Computed values

PBEsol gives MnRu3La2 [#166] a near-Fermi-level density of states (DOS, window half-width ≈ 0.2 eV) of 1.043 states/eV per atom, an electron spin polarization in an energy window around EF of -20.46 %, a Voigt–Reuss–Hill shear modulus of 17.09 GPa, a Young's modulus E in the Hill approximation of 49.24 GPa, a C11 of 167.8 GPa and a C12 of 144.2 GPa. PET-MAD-S 1.6 (machine-learned potential) predicts that Al5PtRh4 [#123] has an enthalpy of formation of -1.1 eV atom⁻¹. MACE-MPA-0 (machine-learned potential) gives Al6Si5 [#167] (remark: without LO-TO splitting) a highest Γ-point phonon frequency of 370 cm⁻¹. PBEsol predicts that CuZnPb4O6 [#12] has a magnetization M of 0.1 μB/atom. HLE17 predicts that AlGaN2 [#8] has a calculated bandgap of 3.5 eV. HSE06+D3(BJ) gives Sn3SSe5 [#156] a calculated min. direct gap of 1.592 eV, a directionally averaged hole effective mass (harmonic mean) of 0.681 mₑ, a Voigt–Reuss–Hill shear modulus of 24.83 GPa, a Young's modulus E in the Hill approximation of 61.91 GPa, a C11 of 124.2 GPa and a C12 of 33.69 GPa. When Sn3SSe5 (alloy, P-3m1) is measured, the optical gap is 1.41 eV (300 K, piezoreflectance). PBEsol gives SnIrCuS4 [#74] (remark: doubtful) an εs of 14. HSE06 predicts that AlInZr2 [#123] (+0.5% isotropic strain within the (100) plane) has a near-Fermi-level density of states (DOS, window half-width ≈ 0.2 eV) of 0.510 states/eV per atom, a mean Fermi speed of 5.197 10⁵ m/s, a ΔE vs. the undeformed cell of 0.734 meV per atom and a half-trace of the in-plane stress tensor (compression negative) of 1.106 GPa. HSE06 gives Bi2Ca2Ba [#164] a calculated min. direct gap of 1.671 eV. r2SCAN+D3(BJ) gives SO2 [P212121] (at 8 GPa) (remark: without LO-TO splitting) a highest Γ-point phonon frequency of 1316 cm⁻¹. Measurements on SO2 (Aea2) at ambient pressure find a highest zone-centre phonon of 1322 cm⁻¹ (infrared absorption). PET-OMat-S (machine-learned potential) gives CdLiSeI [#160] (remark: without LO-TO splitting) a highest Γ-point phonon frequency of 342 cm⁻¹. PBEsol gives AlIn3N3As [#8] (cell parameters taken from Ga3AlN3As) a frequency of the lowest Γ-point optical mode (negative values denote imaginary frequencies) of -40.33 cm⁻¹.